We ran r2SCAN on Sc$_2$Mn$_3$RuSi$_4$ (space group C222) and found that its heat of formation is -0.7 eV per atom.
We ran HSE06 on Ti4STe7 (space group P3m1) (remark: doubtful: it includes the strain energy of another functional's geometry) and found that its heat of formation is -0.8 eV per atom.
We ran r2SCAN+rVV10 on Cs$_3$LaSc$_2$S$_6$ (space group Cm) and found that its heat of formation is -2.1 eV per atom.
When FrRbAg2Te2 (space group P-3m1) is calculated with r2SCAN, the heat of formation is -0.8 eV per atom.
When Zn$_3$Se$_2$Te (space group Pmm2) is calculated with LDA, the heat of formation is -0.6 eV per atom.
When FrLiHgTeSe (space group C222$_1$) is calculated with PET-MAD-S 1.6 (machine-learned potential), the heat of formation is -0.9 eV per atom.
We ran r2SCAN on ZrPd (space group P4/nmm) and found that its heat of formation is -0.6 eV per atom. Experimentally, ZrPd (Cm) has a formation enthalpy of -122.6 kJ/mol (high-temperature mixing calorimetry at 1400 K).
When Ce$_2$NBi (space group P4/nmm) is calculated with r2SCAN, the heat of formation is -1.4 eV per atom.
When ScAsS$_2$ (space group C2/c) is calculated with PBEsol, the heat of formation is -1.0 eV per atom.
When Ca$_2$AlVO$_6$ (space group Fm$\bar{3}$m) is calculated with RPA@r2SCAN (remark: doubtful: it includes the strain energy of another functional's geometry), the heat of formation is -3.0 eV per atom.
We ran vdW-DF3-opt1 on ZrRhPdCu (space group Pmmm) and found that its heat of formation is -0.7 eV per atom.
When ordered Mg$_{0.5}$Cd$_{1.5}$Pd (space group P6/mmm) is calculated with PBEsol, the heat of formation is -0.2 eV per atom.